We ran GGA-PBEsol on ZnTe5 [Pmna] and found that its crystal density is 7.054 g/cm³, its ⟨dNN⟩ is 2.906 Å, its length of lattice vector a is 7.718 Å, its lattice constant b is 6.260 Å, its c-axis lattice parameter is 6.853 Å and its average distance from the Zn site to its 6 nearest neighbors is 2.894 Å.
When HfCoNiSi2 [I-4m2] is calculated with GGA-PBEsol, the crystal density is 8.945 g/cm³ and the ⟨dNN⟩ is 2.356 Å.
When W3H8 [Cmmm] is calculated with GGA-PBE, the crystal density is 10.17 g/cm³, the ⟨dNN⟩ is 1.788 Å, the length of lattice vector a is 5.404 Å, the lattice constant b is 9.773 Å, the c-axis lattice parameter is 3.460 Å and the mean distance between the H site and its first-shell neighbors is 1.811 Å.
When La5LuO9 [P3m1] is calculated with GGA-PBE, the crystal density is 7.000 g/cm³, the ⟨dNN⟩ is 2.389 Å, the length of lattice vector a is 3.890 Å, the c-axis lattice parameter is 18.35 Å and the average distance from the Lu site to its 4 nearest neighbors is 2.263 Å.
We ran LDA on zinc-blende aluminum phosphide [F-43m] (ε_[001] = +0.75%, uniaxial) and found that its crystal density is 2.382 g/cm³, its ⟨dNN⟩ is 2.359 Å, its shortest bond length from Al to its first coordination sphere is 2.359 Å, its longest Al–neighbour distance in the first coordination sphere is 2.359 Å and its ⟨ε⊥⟩ is -0.254 %. Experiment gives unstrained AlP (F-43m) a density of 2.42 g/cm³.
We ran GGA-PBE on KLaHf2Se6 [P4/mmm] and found that its crystal density is 5.956 g/cm³, its ⟨dNN⟩ is 2.799 Å, its length of lattice vector a is 5.210 Å, its c-axis lattice parameter is 10.36 Å and its average distance from the Hf site to its 6 nearest neighbors is 2.618 Å.
We ran rev-vdW-DF2 on SnMgS2 [P-6m2] and found that its crystal density is 2.938 g/cm³, its ⟨dNN⟩ is 2.509 Å, its length of lattice vector a is 4.026 Å, its c-axis lattice parameter is 16.68 Å and its average distance from the Mg site to its 3 nearest neighbors is 2.341 Å.
When Mg3Zn5O8 [P3m1] (ordered, space group P3m1, 38% unlike pairs) is calculated with GGA-PBEsol, the crystal density is 4.633 g/cm³, the ⟨dNN⟩ is 1.971 Å, the length of lattice vector a is 3.255 Å and the c-axis lattice parameter is 20.61 Å.
We ran r²SCAN on RbMoIn2F6 [Fm-3m] and found that its crystal density is 4.375 g/cm³, its ⟨dNN⟩ is 2.349 Å, its length of lattice vector a is 9.272 Å and its average distance from the Rb site to its 6 nearest neighbors is 2.590 Å.
We ran rev-vdW-DF2 on InAlNBr [R3m] and found that its crystal density is 4.608 g/cm³, its ⟨dNN⟩ is 2.129 Å, its length of lattice vector a is 3.561 Å, its c-axis lattice parameter is 23.20 Å and its average distance from the In site to its 3 nearest neighbors is 2.180 Å.
When ZrWN2O2 [Cm] is calculated with GGA-PBE, the crystal density is 7.243 g/cm³, the ⟨dNN⟩ is 1.960 Å, the length of lattice vector a is 12.74 Å, the lattice constant b is 3.777 Å, the c-axis lattice parameter is 6.402 Å and the interaxial angle β in the conventional cell is 93.73 degrees.
We ran rev-vdW-DF2 on Mg3GeO4 [Cm] and found that its crystal density is 4.005 g/cm³, its ⟨dNN⟩ is 2.019 Å, its length of lattice vector a is 4.284 Å, its lattice constant b is 4.220 Å, its c-axis lattice parameter is 9.796 Å and its interaxial angle β in the conventional cell is 101.2 degrees.
We ran GGA-PBEsol on MnZnO2 [Cm] and found that its crystal density is 5.225 g/cm³, its ⟨dNN⟩ is 1.971 Å, its length of lattice vector a is 5.466 Å, its lattice constant b is 3.275 Å, its c-axis lattice parameter is 5.682 Å and its interaxial angle β in the conventional cell is 107.9 degrees.
We ran r²SCAN on CdZn3Se2Te2 [Pm] and found that its crystal density is 5.559 g/cm³, its ⟨dNN⟩ is 2.534 Å, its length of lattice vector a is 5.964 Å, its lattice constant b is 4.226 Å, its c-axis lattice parameter is 8.552 Å and its interaxial angle β in the conventional cell is 90.25 degrees.
When AgNbOH3 [P-1] is calculated with GGA-PBE, the crystal density is 5.136 g/cm³, the ⟨dNN⟩ is 1.872 Å, the length of lattice vector a is 4.885 Å, the lattice constant b is 5.165 Å, the c-axis lattice parameter is 6.296 Å and the average distance from the Ag site to its 4 nearest neighbors is 1.898 Å.
We ran r²SCAN on GeSb2Se2Te2 [I-4m2] and found that its crystal density is 5.891 g/cm³, its ⟨dNN⟩ is 2.904 Å, its length of lattice vector a is 5.874 Å, its c-axis lattice parameter is 11.91 Å and its average distance from the Sb site to its 6 nearest neighbors is 2.939 Å.
We ran GGA-PBEsol on Ca2TiBiO6 [Fm-3m] and found that its crystal density is 5.339 g/cm³, its ⟨dNN⟩ is 2.139 Å, its length of lattice vector a is 8.137 Å and its average distance from the Ca site to its 12 nearest neighbors is 2.879 Å.
When BeCl2 (beryllium chloride) [P-3m1] is calculated with r2SCAN+D3(BJ), the crystal density is 2.568 g/cm³, the ⟨dNN⟩ is 2.251 Å, the length of lattice vector a is 3.239 Å, the c-axis lattice parameter is 5.686 Å and the minimum distance from Be to any other atom is 2.251 Å. In the lab, BeCl2 (α' (metastable, orthorhombic body-centred, SiS2 type), Ibam) shows a density of 1.89 g/cm³ (X-ray).
We ran GGA-PBEsol on Ta3Al2C3Si2 [R3m] and found that its crystal density is 8.970 g/cm³, its ⟨dNN⟩ is 2.234 Å, its length of lattice vector a is 3.077 Å, its c-axis lattice parameter is 46.66 Å and its average distance from the Al site to its 3 nearest neighbors is 2.051 Å.
When B2 MnZn (biaxially strained by -1.6% in the (001) plane) is calculated with GGA-PBE, the crystal density is 7.230 g/cm³, the ⟨dNN⟩ is 2.620 Å, the shortest bond length from Zn to its first coordination sphere is 2.620 Å, the longest Zn–neighbour distance in the first coordination sphere is 2.620 Å and the εzz (z normal to the (001) plane) is 3.371 %.
We ran GGA-PBEsol on NaCl (sodium chloride) and found that its crystal density is 2.206 g/cm³, its ⟨dNN⟩ is 2.802 Å, its length of lattice vector a is 5.604 Å and its average distance from the Na site to its 6 nearest neighbors is 2.802 Å. In the lab, it shows a density of 2.16 g/cm³ (halite, 298 K) and a = 5.64 Å (298 K).
When NaCuO2 (sodium cuprate(III)) [P4/mmm] is calculated with r²SCAN, the crystal density is 4.437 g/cm³, the ⟨dNN⟩ is 1.997 Å, the length of lattice vector a is 3.684 Å, the c-axis lattice parameter is 3.269 Å and the minimum distance from Cu to any other atom is 1.842 Å.
When rock-salt aluminum nitride (biaxially strained by -3% in the (001) plane) is calculated with GGA-PBE, the crystal density is 4.185 g/cm³, the ⟨dNN⟩ is 1.974 Å, the shortest bond length from N to its first coordination sphere is 1.974 Å, the longest N–neighbour distance in the first coordination sphere is 2.088 Å and the εzz (z normal to the (001) plane) is 2.613 %. Experimentally, unstrained AlN (P63mc) has a density of 3.23 g/cm³ (298 K).
We ran GGA-PBEsol on rock-salt lanthanum antimonide and found that its crystal density is 6.440 g/cm³, its ⟨dNN⟩ is 3.227 Å, its length of lattice vector a is 6.454 Å and its average distance from the Sb site to its 6 nearest neighbors is 3.227 Å. Experiment gives it a = 6.48 Å (NaCl type (B1)).